Calculations on Mg3Cd3S2Te4 (P1) with hybrid DFT (HSE06) yield a calculated widest gap near the Fermi level of 1.994 eV and a calculated gap between filled and empty levels of 1.994 eV.
Calculations on Si substituting for S in SO3 (P21/c) (1 in 8) with HSE06+D3(BJ) yield a calculated widest gap near the Fermi level of 4.221 eV, a calculated gap between filled and empty levels of 3.080 eV, a net spin moment of the cell of 2 μB and a largest spin moment on one atom of 0.759 μB.
Calculations on a Se-on-Te substitution (next to 4 Cd) in BeCd4Te5 (I-4) (1/20 substitution) with hybrid DFT (HSE06) yield a calculated widest gap near the Fermi level of 1.948 eV and a calculated gap between filled and empty levels of 1.948 eV.
With MN15-L, we obtain for YScTa2O8 (C2) a calculated widest gap near the Fermi level of 4.732 eV and a calculated gap between filled and empty levels of 4.732 eV.
Calculations on a neutral Po-on-Sr antisite in Sr2MgPoO6 (C2/m) (30-atom cell) with DD-RSH-CAM (remark: doubtful) yield a calculated widest gap near the Fermi level of 2.604 eV.
Calculations on a Si-on-In substitution (site 1 of 2) in CuZn3InS5 (P1) (1/4 substitution) with hybrid DFT (HSE06) yield a calculated widest gap near the Fermi level of 1.367 eV, a calculated gap between filled and empty levels of 0.558 eV, a net spin moment of the cell of 1 μB and a largest spin moment on one atom of 0.239 μB.
Calculations on Ca substituting for Sr in BaSr2AlO4F (I4/mcm) (1 in 8) with HSEsol yield a calculated widest gap near the Fermi level of 6.208 eV and a calculated gap between filled and empty levels of 6.208 eV.
With DD-r2SCANH, we obtain for a Cd-on-P substitution in Mg2PN3 (Cmc2_1) (x_Cd = 25%) a calculated widest gap near the Fermi level of 2.454 eV, a net spin moment of the cell of 3 μB and a largest spin moment on one atom of 0.793 μB. In experiments on undoped Mg2PN3 (Cmc21), the band gap is 5.3 eV (powder, N K-edge X-ray emission and absorption spectroscopy).
With r2SCAN0, we obtain for a neutral Se vacancy (site 1 of 3) in MgZn5S3Se3 (Cm) (36-atom cell) a calculated widest gap near the Fermi level of 3.929 eV and a calculated gap between filled and empty levels of 3.929 eV.
Calculations on MgIn2SnAs4 (I-42m) with vdW-DF yield a calculated widest gap near the Fermi level of 0.267 eV and a calculated gap between filled and empty levels of 0.267 eV.
With DSH, we obtain for a Se-on-W substitution (site 2 of 2) in monoclinic WO3 (P2_1/c) (1/8 substitution) a calculated widest gap near the Fermi level of 3.256 eV and a calculated gap between filled and empty levels of 3.256 eV. As measured, undoped WO3 (P21/c) has a band gap of 2.7 eV.
With DD-r2SCANH, we obtain for a Co-on-Pt substitution (site 3 of 3) in PtS (P4_2/m) (x_Co = 12.5%) a calculated widest gap near the Fermi level of 0.578 eV, a calculated gap between filled and empty levels of 0.578 eV, a net spin moment of the cell of 1 μB and a largest spin moment on one atom of 1.161 μB. Measurements on undoped PtS (P42/mmc) find an optical gap of 0.8 eV (300 K, direct).
With CAM-B3LYP, we obtain for a Pb-on-Sn substitution (site 2 of 2) in Ba4Sn3O10 (I4/mmm) (1/6 substitution) a calculated widest gap near the Fermi level of 5.552 eV and a calculated gap between filled and empty levels of 5.552 eV.
With DFT (r2SCAN), we obtain for a neutral Na-on-As antisite defect (next to 4 Li and 2 Na) in ordered CsNa0.5Li1.5As (Pm) (32-atom supercell) a calculated widest gap near the Fermi level of 0.322 eV and a calculated gap between filled and empty levels of 0.262 eV.
With hybrid DFT (HSE06), we obtain for a Cd-on-Si substitution (site 3 of 7) in 21R-SiC (x_Cd = 4.76%) a calculated widest gap near the Fermi level of 1.372 eV, a calculated gap between filled and empty levels of 0.095 eV, a net spin moment of the cell of 2 μB and a largest spin moment on one atom of 0.259 μB. As measured, undoped SiC (21R, R3m) has a band gap of 2.86 eV (exciton energy gap, at 4.2 or 6 K).
Calculations on a Mo-on-In substitution (site 1 of 3) in In7Te10 (R32) (1/14 substitution) with vdW-DF2 yield a calculated widest gap near the Fermi level of 0.222 eV and a calculated gap between filled and empty levels of 0.000 eV.
Calculations on Ca2In4O7N (Cm) (dopants on nearby sites) with SOGGA11 yield a calculated widest gap near the Fermi level of 1.034 eV and a calculated gap between filled and empty levels of 0.799 eV.
With SOGGA11-X, we obtain for H2Ti6O13 (C2/m) a calculated widest gap near the Fermi level of 6.855 eV and a calculated gap between filled and empty levels of 6.855 eV.
With evGW0@r2SCAN, we obtain for a neutral Al-on-In antisite in InGaAl4Sb6 (Pm) (48-atom cell) a calculated widest gap near the Fermi level of 1.493 eV and a calculated gap between filled and empty levels of 1.493 eV.
With DD-r2SCANH, we obtain for a neutral vacancy on the O sublattice (site 2 of 3) in HfSn3O8 (Immm) (24-atom supercell) a calculated widest gap near the Fermi level of 3.101 eV and a calculated gap between filled and empty levels of 3.101 eV.
With DFT (r2SCAN), we obtain for an As-on-Te substitution in Rb2KTeH (P4/mmm) (1/8 substitution) a calculated widest gap near the Fermi level of 1.633 eV and a calculated gap between filled and empty levels of 0.693 eV.
With hybrid DFT (HSE06), we obtain for a Ge-on-Ga substitution (site 2 of 2) in Ga3B4P7 (I-4m2) (x_Ge = 16.7%) a calculated widest gap near the Fermi level of 0.560 eV and a calculated gap between filled and empty levels of 0.000 eV.
With DFT (LDA), we obtain for a Bi-on-Te substitution (site 2 of 3) in ordered Mg0.4Cd0.6Se0.4Te0.6 (Cm) (1/9 substitution) a calculated widest gap near the Fermi level of 0.378 eV and a calculated gap between filled and empty levels of 0.000 eV.
Calculations on a Mg-on-Zn substitution (site 3 of 3) in wadsleyite-type Zn2SiO4 (1/8 substitution) with RS-DDH+SOC yield a calculated widest gap near the Fermi level of 5.468 eV and a calculated gap between filled and empty levels of 5.468 eV. Experiment gives undoped Zn2SiO4 (willemite, R-3) a band gap of 5.4 eV.
Calculations on a neutral Se-on-S antisite (site 2 of 2) in Cd6S2SeTe3 (Cm) (36-atom cell) with sX-LDA yield a calculated widest gap near the Fermi level of 0.960 eV and a calculated gap between filled and empty levels of 0.960 eV.
Calculations on Cs3GeF7 (P4/mbm) with optPBE-vdW yield a calculated widest gap near the Fermi level of 4.867 eV and a calculated gap between filled and empty levels of 4.867 eV.
With hybrid DFT (HSE06), we obtain for an I-on-Se substitution in kesterite-type Cu2ZnSnSe4 (1/20 substitution) a calculated widest gap near the Fermi level of 0.535 eV and a calculated gap between filled and empty levels of 0.000 eV. As measured, undoped Cu2ZnSnSe4 (I-4) has a band gap of 1.0 eV (direct).
With r2SCAN50, we obtain for a neutral Cd interstitial in Cd2BiAsO6 (Cmc2_1) (40-atom supercell) (remark: doubtful) a calculated widest gap near the Fermi level of 3.588 eV.
Calculations on BaScCuSe3 (Cmcm) with hybrid DFT (HSE06) yield a calculated widest gap near the Fermi level of 1.491 eV and a calculated gap between filled and empty levels of 1.491 eV.
With DD-RSH-CAM, we obtain for Ag substituting for Y in beta-Y2Si2O7 (C2/m) (25% Ag) a calculated widest gap near the Fermi level of 3.667 eV, a calculated gap between filled and empty levels of 3.559 eV, a net spin moment of the cell of 2 μB and a largest spin moment on one atom of 0.979 μB.
With GW (G0W0@r2SCAN), we obtain for Na2Pd3O4 (Immm) a calculated widest gap near the Fermi level of 1.615 eV and a calculated gap between filled and empty levels of 1.615 eV.
Calculations on Ga11SiP4As6Sb2 (Cm) with hybrid DFT (HSE06) yield a calculated widest gap near the Fermi level of 0.521 eV and a calculated gap between filled and empty levels of 0.000 eV.